First-principles data

Experimentally, Mn2Y2O7 (Fd-3m) has a saturation moment per atom of 0.4818 μB (powder, 5 K, magnetization versus field). We ran r²SCAN+U on pyrochlore Mn2Y2O7 and found that its magnetic moment is 0.5 μB per atom.
We ran PBEsol+DMFT at 600 K with a fixed double counting on PdTe4 (space group Pmna, No. 53) and found that its magnetic ions' share of the states at the poorer edge of the gap by DMFT, taken as 0 if there is no gap or a wide band sets it is 0.00 %.
We ran r²SCAN+rVV10 on ScS2 (space group P2/c) and found that its volume is 22 Å³ per atom.
When NaOsO3 (Pnma) is measured, the band gap is 0.1 eV (extrapolated to 0 K, by optical conductivity). When NaOsO3 (space group R-3) is calculated with DFT-HSE06, the calculated least direct gap is 2.45 eV.
We ran DFT-r2SCAN on Ti3Mg2 (space group C2/m, No. 12) (without spin polarization) and found that its formation energy is 0.0 eV per atom.
When a (211)-oriented surface of WRh2O6 (space group P4_2/mnm, No. 136) is calculated with DFT-r2SCAN, the surface energy is 1.6 J/m².
We ran DFT-r2SCAN on Ga4Co (space group I4/mmm, No. 139) and found that its formation energy is -0.1 eV per atom.
When GaNbSbO5 (space group C2/c) is calculated with r²SCAN+rVV10, the density is 6.04 g/cm³, the energy above competing phases is 60 meV/atom and the cohesive energy is 5.57 eV/atom.